| Formula | Space group | System | Functional | Result | lab value |
|---|---|---|---|---|---|
| tetragonal MnNiAl2 | P4/mmm | - | PBE | magnetic moment 0.54 μB per atom | Ni0.5Mn0.5Al (alloy, Pm-3m): saturation moment per atom 0.385 μB (4 K, vibrating sample magnetometry) |
| tetragonal Cr2Tl | I4/mmm | +3% biaxial (001) strain at constant perpendicular cell length | PBE | computed VBM–CBM gap 0.00 eV | - |